Computed values

When the (11$\bar{2}$0) surface plane of ordered PbS$_{0.5}$Se$_{0.5}$ (space group P3m1, no. 156) (thickness t = 4.2 Å) is calculated with TPSS, the electron affinity is 3.3 eV.
We ran optB88-vdW on Zr incorporated on the Hf sublattice ($\mathrm{Zr_{Hf}}$) in NaCl-type CHf (1 in every 16 substituted) (remark: doubtful: it includes the strain energy of another functional's geometry) and found that its substitution energy is 0.2 eV.
We ran DFT-r2SCAN on the (110) surface plane of L21-AlNi$_{2}$Ti (thickness t = 4.2 Å) (remark: doubtful: it includes the strain energy of another functional's geometry) and found that its surface energy is 2.0 J/m2.
When the (100) surface plane of Z-phase CrNNb (thickness t = 7.5 Å) is calculated with DFT (LDA), the magnetic moment is 0.2 μB/atom.
We ran DFT-PBE on the (100) surface plane of AlSb (space group I$\bar{4}$m2, no. 119) (thickness t = 8.2 Å) and found that its density of states within about 0.2 eV of the Fermi level is 0.477 states/eV per atom.
When a (110)-cut slab of BeFeNiSi (~8 Å thick, outermost Be replaced by Ga) is calculated with DFT-PBEsol (remark: doubtful), the magnetic moment is 0.0 μB/atom.
When Ga incorporated on the Hg sublattice ($\mathrm{Ga_{Hg}}$) in a sheet of HgO$_{4}$S (1 in every 4 substituted) is calculated with HSE06@PBE, the computed gap between filled and empty levels is 1.430 eV, the net spin moment of the cell is 1 μB and the largest spin moment on one atom is 0.401 μB.
We ran SevenNet-l3i5 (machine-learned potential) on AlGaLa$_{2}$O$_{6}$ (space group I4/m, no. 87) (remark: without LO-TO splitting) and found that its highest zone-center phonon is 707 cm-1.
When the (001) surface plane of Al$_{4}$Co$_{3}$ (space group C2/m, no. 12) (thickness t = 4.5 Å) is calculated with DFT-PBEsol, the surface energy is 1.9 J/m2.
When a neutral As vacancy ($\mathrm{V_{As}}$) (next to 4 Al) in Al$_{2}$As$_{3}$Ga (space group P3m1, no. 156) (supercell of 24 atoms) is calculated with DFT-r2SCAN (remark: doubtful: the moment doesn't fit the electron count, so bands are partly filled on this k-mesh), the computed widest gap near the Fermi level is 0.286 eV and the computed gap between filled and empty levels is 0.000 eV.
We ran PET-MAD-S 1.6 (machine-learned potential) on Al$_{2}$Ga$_{3}$In$_{3}$N$_{8}$ (space group Cm, no. 8) and found that its volume is 13 Å³/atom.
When a neutral Sn-on-Pb antisite defect ($\mathrm{Sn_{Pb}}$) in O$_{2}$PbSn (space group P4/nmm, no. 129) (+1.6% biaxial strain in the (001) plane, 32-atom supercell) is calculated with r2SCAN+rVV10, the computed widest gap near the Fermi level is 1.028 eV and the computed gap between filled and empty levels is 1.028 eV.
When O substituting for N (site 2 of 5) in Zr8C3N5 (space group Cm) (10% O) is calculated with DFT-PBEsol, the density of states within about 0.4 eV of the Fermi level is 0.274 states/eV per atom.
We ran MEAM (force field) on the (110) surface plane of L10 FePt (thickness t = 11.4 Å) and found that its surface energy is 2.8 J/m2.
When ordered Ta$_{0.25}$Nb$_{0.75}$O$_{2}$ (space group Cmmm, no. 65) is calculated with DFT-PBEsol, the density of states within about 0.4 eV of the Fermi level is 0.463 states/eV per atom.
When Hf8AlGa3 (space group P422) is calculated with DFT-PBE, the formation energy is -0.4 eV/atom.
When Se$_{4}$SnTi (space group P$\bar{3}$m1, no. 164) is calculated with LAK, the density of states within about 0.4 eV of the Fermi level is 0.147 states/eV per atom.
We ran PET-OMAD-S (machine-learned potential) on the (11$\bar{2}$0) surface plane of Ge$_{2}$Se$_{2}$SnTe (space group P3m1, no. 156) (thickness t = 6.2 Å) and found that its surface energy is 0.5 J/m2.
When h-O$_{3}$W (space group P6/mmm, no. 191) is calculated with DFT-r2SCAN, the lattice constant a is 7.381 Å and the lattice constant c is 3.797 Å. In the lab, it shows a = 7.298, c = 3.899 Å (diffraction).
We ran WC on GaN$_{2}$OP (space group Cm, no. 8) (remark: doubtful: it includes the strain energy of another functional's geometry) and found that its formation energy is -0.8 eV/atom.
When MoO$_{12}$TeW$_{2}$ (space group P1, no. 1) is calculated with DFT-PBEsol, the formation energy is -1.8 eV/atom.
When Nb substituting for Fe in bcc Fe (space group Im-3m) (1 in 32) is calculated with SevenNet-l3i5 (machine-learned potential), the substitution energy is 0.6 eV.
When the (100) surface plane of SiTi (space group Cmmm, no. 65) (thickness t = 5.4 Å) is calculated with DFT (LDA), the density of states within about 0.2 eV of the Fermi level is 0.913 states/eV per atom.
When AsBiBrNa (space group R3m, no. 160) is calculated with SevenNet-0+D3(BJ) (machine-learned potential), the lowest optical phonon at the zone centre (negative if imaginary) is 41.38 cm⁻¹.
When the neutral S self-interstitial ($\mathrm{S_{i}}$) in ordered Zr$_{0.5}$Ti$_{0.5}$S$_{2}$ (space group P$\bar{3}$m1, no. 164) (supercell of 24 atoms) is calculated with HSE03 (remark: doubtful: the moment doesn't fit the electron count, so bands are partly filled on this k-mesh), the computed widest gap near the Fermi level is 0.356 eV, the computed gap between filled and empty levels is 0.000 eV, the net spin moment of the cell is 1.5 μB and the largest spin moment on one atom is 0.266 μB.
When an atomically thin sheet of InS (space group P6$_{3}$/mmc, no. 194) (layer count 1) is calculated with DFT-PBE, the electron affinity is 4.2 eV.
When CdTe is calculated with vdW-DF-cx, the volume is 34 Å³/atom. In experiments on it, the volume is 34.01 Å³/atom (diffraction).
We ran DFT-PBE on the (101) surface of Ta2Co (space group I4/mcm) (3.9 Å film) and found that its mean distance to the nearest neighbour is 2.389 Å, its distance between the film's outermost nuclei is 2.085 Å and its shortest distance between two atoms is 2.344 Å.
When a neutral Al vacancy ($\mathrm{V_{Al}}$) in AlIn$_{5}$Pt$_{3}$ (space group P3m1, no. 156) (supercell of 36 atoms) is calculated with DFT-PBEsol, the density of states within about 0.4 eV of the Fermi level is 0.395 states/eV per atom.
We ran DFT-PBE on a neutral N vacancy ($\mathrm{V_{N}}$) (site 2 of 2) in β-Ge$_{3}$N$_{4}$ (space group P6$_{3}$/m, no. 176) (Ge-rich limit, 28-atom supercell) (remark: doubtful: it includes the strain energy of another functional's geometry) and found that its formation energy is 2.5 eV.
We ran DFT-PBEsol on BiTl (space group F$\bar{4}$3m, no. 216) and found that its computed band gap is 0.0 eV.
We ran LAK on ZrNb2 (space group P-6m2) and found that its density of states within about 0.4 eV of the Fermi level is 1.091 states/eV per atom.